{"compound": "triclinic Cu₃Ge₂Nb₂O₁₂", "space_group": "P1", "method": "r2SCAN+U", "volume [Å³/atom]": 11.1}
{"compound": "orthorhombic AgS₂", "space_group": "Pnnm", "method": "r2SCAN+rVV10", "volume [Å³/atom]": 19.8}
{"compound": "rhombohedral InNb₂S₄", "space_group": "R3̄m", "method": "r2SCAN+rVV10", "volume [Å³/atom]": 19.9}
{"compound": "tetragonal Ba₅Sc₂NbO₉Br₂", "space_group": "P4mm", "method": "r2SCAN+rVV10", "volume [Å³/atom]": 18.0}
{"compound": "triclinic La₃MnW₅ReO₂₄", "space_group": "P1", "method": "DFT-r2SCAN", "volume [Å³/atom]": 14.7}
{"compound": "orthorhombic Nb₃N₅", "space_group": "Cmcm", "method": "DFT-r2SCAN", "volume [Å³/atom]": 12.8}
{"compound": "tetragonal Hf₃BiSe", "space_group": "P4/nmm", "method": "rev-vdW-DF2", "volume [Å³/atom]": 22.9}
{"compound": "tetragonal La₄Pd₃O₈", "space_group": "I4/mmm", "method": "DFT-r2SCAN", "volume [Å³/atom]": 14.7}
{"compound": "Er12Os7", "space_group": "P-3", "method": "DFT-r2SCAN", "volume [Å³/atom]": 22.2}
{"compound": "Nb2MoO3", "space_group": "P4/mmm", "method": "DFT-PBEsol", "volume [Å³/atom]": 12.0}
{"compound": "MgSc4HfN6", "space_group": "C2/m", "method": "DFT-r2SCAN", "volume [Å³/atom]": 11.3}
{"compound": "orthorhombic TaNiPt₂", "space_group": "Pmmn", "method": "DFT-r2SCAN", "volume [Å³/atom]": 14.5}
{"compound": "Gd4Al2O9", "space_group": "P21/c", "method": "DFT-r2SCAN", "volume [Å³/atom]": 14.1}
{"compound": "tetragonal AgCuCdSiSe₄", "space_group": "I4̄", "method": "DFT-r2SCAN", "volume [Å³/atom]": 23.9}
{"compound": "triclinic SrSn₃F₁₂", "space_group": "P1̄", "method": "DFT-r2SCAN", "volume [Å³/atom]": 17.5}
{"compound": "monoclinic SrAg₇FeV₇F₄₈", "space_group": "C2/m", "method": "DFT-r2SCAN", "volume [Å³/atom]": 14.9}
{"compound": "monoclinic CrTa₂Re₂O₁₅", "space_group": "C2", "method": "r2SCAN+rVV10", "volume [Å³/atom]": 14.1}
{"compound": "tetragonal Nb₄SiSeS₃", "space_group": "I4/mcm", "method": "DFT-r2SCAN", "volume [Å³/atom]": 32.5}
{"compound": "monoclinic Ag₂V₂O₇", "space_group": "C2/c", "method": "r2SCAN+U", "volume [Å³/atom]": 15.5}
{"compound": "orthorhombic ZnInSnN₃", "space_group": "C222", "method": "r2SCAN+rVV10", "volume [Å³/atom]": 14.1}
{"compound": "orthorhombic WO₃", "space_group": "Pbcm", "observed": "WO3 (P21/c): volume = 13.22 Å³/atom (diffraction)", "method": "DFT-HSE06", "volume [Å³/atom]": 13.9}
{"compound": "triclinic Na₅CuHf₃Te₃O₁₈", "space_group": "P1̄", "method": "DFT-r2SCAN", "volume [Å³/atom]": 13.4}
{"compound": "Na2CrO4", "space_group": "Fddd", "observed": "Na2CrO4 (Cmcm): volume = 13.84 Å³/atom (diffraction)", "method": "DFT-r2SCAN", "volume [Å³/atom]": 13.6}
{"compound": "tetragonal W₅Si₃", "space_group": "P4/nmm", "method": "DFT (LDA)", "volume [Å³/atom]": 14.1}